First-principles data

Q: What does DFT-r2SCAN give for Fe2SnGe in P-3m1 (remark: the magnetic order is undecided)?
A: The largest atomic moment is 2.62 μB, the magnetisation is 0.71 T, the size of the spin polarisation at Fermi level is 16 % and the lead of parallel spins over the best other order is 0.0 meV per magnetic atom.

Task: estimate the DFT-r2SCAN result for InW2N5 in Cc.
Answer: formation energy -0.15 eV per atom

Q: What does r2SCAN+U+rVV10 give for NiSn2O5 in P63/mmc?
A: The density is 6.52 g/cm³, the energy above competing phases is 305 meV/atom and the states at Fermi level is 0.06 per eV per atom.

Task: estimate the DFT-r2SCAN result for TiNbAs in Pnma.
Answer: bulk modulus 167 GPa

Q: What does DFT-r2SCAN give for CaSn2Se4F2 in P-3m1?
A: The density is 4.94 g/cm³, the energy above competing phases is 78 meV/atom and the cohesive energy is 3.90 eV/atom.

Q: What does DFT-r2SCAN give for HoVO4 (holmium vanadate) in P21/c (remark: 4f levels left out)?
A: The theoretical band gap is 3.65 eV.
Measurements on HoVO4 (I41/amd) find a band gap of 3.79 eV (optical absorption).

Q: What does DFT-r2SCAN give for Zr8TaN9 in I4/mmm?
A: The shear modulus is 156 GPa and the Young's modulus is 392 GPa.

Task: estimate the DFT-r2SCAN result for the (331) surface of ZrNi2 in Fd-3m (no spin).
Answer: work function 3.87 eV

Task: estimate the DFT-r2SCAN result for Ba2OsC2 in P-3m1.
Answer: formation energy 0.03 eV per atom

Task: estimate the derived from the RPA on the spins' coupling (on r2SCAN+U's orbitals) result for Fe8O9(OH)6 in Pm.
Answer: lead of the best antiparallel order over parallel spins by the RPA 172 meV per magnetic atom

Task: estimate the DFT-HSE06 result for β-cristobalite silicon(IV) oxide in I-42d.
Answer: volume 15.4 Å³ per atom
In experiments on SiO2 (P3221), the volume is 12.54 Å³/atom (diffraction).

Task: estimate the DFT-PBEsol result for Ti4Mn6GeSi in P-3m1.
Answer: density 6.87 g/cm³, energy above competing phases 17 meV/atom and states at Fermi level 0.96 per eV per atom

Task: estimate the AMSET (on r2SCAN's bands) result for Cd2BeTe3 in Cmc21 (light: lamp, lifetime: 1, gap: HSE06, bands: semilocal).
Answer: mobility of electrons in the cell 374.4 cm²/(V s) and mobility of holes in the cell 51.5 cm²/(V s)

Q: What does DFT-r2SCAN give for SrAuP(10-12) in P63/mmc?
A: The work function is 3.07 eV.

Task: estimate the DFT-r2SCAN result for Ti4In3B2 in Pmmm.
Answer: theoretical band gap 0.00 eV

Task: estimate the r2SCAN+U result for SrCaFe(PO4)2 in P-1.
Answer: largest atomic moment 3.38 μB, magnetisation 0.00 T and lead of parallel spins over the best other order -2 meV per magnetic atom